* PtCuSn2 [P-3m1], (10-10) surface, 7.1 Å film: PBE work function φ 4.2 eV
* tin(II) oxide, In$_{Sn}$ center in a sheet, doped with 25% indium: MS2 (remark: doubtful) work function φ 4.8 eV
* NaCu$_4$Sb$_2$ [R$\bar{3}$m], (11$\bar{2}$0) surface, slab thickness = 8.6 Å: PBE work function φ 4.2 eV
* FeAlF5 [Immm], (100) surface, 9.0 Å film: PBEsol work function φ 4.3 eV
* BiVC$_2$ [P3m1], two-dimensional (2D) nanosheet, number of layers: 1: PBE+D3(BJ) (remark: doubtful) work function φ 4.3 eV
* Nb$_2$AsP [Imm2], (010) surface, slab thickness = 6.8 Å: PBE work function φ 4.7 eV
* NdOI [P4/nmm], sheet, 1 layer: PBE+D3(BJ) work function φ 5.2 eV
* Co$_2$ZrSi$_2$ [I4/mmm], (100) surface, slab thickness = 7.4 Å: rev-vdW-DF2 work function φ 4.7 eV
* YRu$_2$Si$_2$ [I4/mmm], (100) surface, slab thickness = 8.3 Å: PBE work function φ 4.4 eV
* Al$_4$AsSb$_3$ [R3m], (11$\bar{2}$0) surface, slab thickness = 6.4 Å: PBEsol (remark: doubtful) work function φ 5.0 eV
* MnCu$_5$ [P2/m], (001) surface, slab thickness = 6.3 Å: PBEsol work function φ 4.7 eV
* CoNiGeSi [Pmm2], (110) surface, slab thickness = 8.9 Å: WC (remark: doubtful: the cells may differ in a second way, such as a distortion that only some of them made, so their differences needn't come from the stated change) work function φ 4.9 eV
* Pb$_3$STe$_2$ [I4/mmm], (100) surface, slab thickness = 6.7 Å: r2SCAN work function φ 4.4 eV
* LaIrSi$_3$ [I4mm], (100) surface, slab thickness = 4.3 Å: r2SCAN work function φ 4.2 eV
* CrB-type CaSi [Cmcm], (001) surface, 5.8 Å film: PBE work function φ 3.1 eV
* CrB-type ZrNi, (010) surface, slab thickness = 15.0 Å: PBE work function φ 3.6 eV
* WRuO$_4$ [Cmmm], (100) surface, slab thickness = 6.8 Å: PBE work function φ 5.5 eV
* Ti$_2$BC [P2$_1$/m], (100) surface, slab thickness = 8.7 Å: PBE work function φ 3.1 eV
* Pt$_2$GeSi, (001) slab, roughly 11 angstroms thick, using the ordered phase's crystallographic axes: HSEsol (remark: doubtful: this k-mesh is coarse for a metal) work function φ 4.9 eV
* marcasite iron ditelluride [Pnnm], (010) surface, slab thickness = 9.4 Å: PBE (remark: doubtful) work function φ 4.7 eV
* orthorhombic nickel monogermanide [Pnma], (010) surface, slab thickness = 6.9 Å: PBE work function φ 4.6 eV
* WMoSi$_4$, (100) slab, ~9 Å thick ({110} of the parent tetragonal lattice): PBEsol work function φ 4.4 eV
* AlIn$_3$Se$_4$, Hg$_{In}$ center (site 2 of 3) in a sheet, 1 of 9 replaced: PBEsol work function φ 5.5 eV
* collapsed tetragonal calcium iron arsenide, (101) surface, slab thickness = 7.3 Å: PBEsol (remark: doubtful) work function φ 4.6 eV; vs experiment: CaFe2As2 (122-type iron arsenide, I4/mmm): work function = 2.7 eV ((001) face, photoemission spectroscopy)
* rock-salt hafnium(IV) carbide, (001) surface, slab thickness = 18.4 Å: PBEsol work function φ 4.2 eV; vs experiment: HfC (Fm-3m): work function = 4.63 eV
* titanium monosilicide [Cmmm], (010) surface, slab thickness = 4.1 Å: LDA work function φ 3.9 eV
* VNiF [R3m], (11$\bar{2}$0) surface, slab thickness = 5.2 Å: PBE work function φ 4.2 eV
* Sc$_2$InN$_3$ [P2$_1$/m], (100) surface, slab thickness = 11.1 Å: PBE work function φ 4.9 eV
* SnIn [C2/m], (010) surface, slab thickness = 11.8 Å: PBE work function φ 3.8 eV
* Rh$_3$Te$_4$ [C2/m], (001) surface, slab thickness = 5.9 Å: PW91 work function φ 4.8 eV
* LuIn$_3$ [Pm$\bar{3}$m], (111) surface, slab thickness = 10.4 Å: SCAN work function φ 4.2 eV
* ZnPt, (001) slab, thickness: approx. 7 Å: PBEsol work function φ 5.0 eV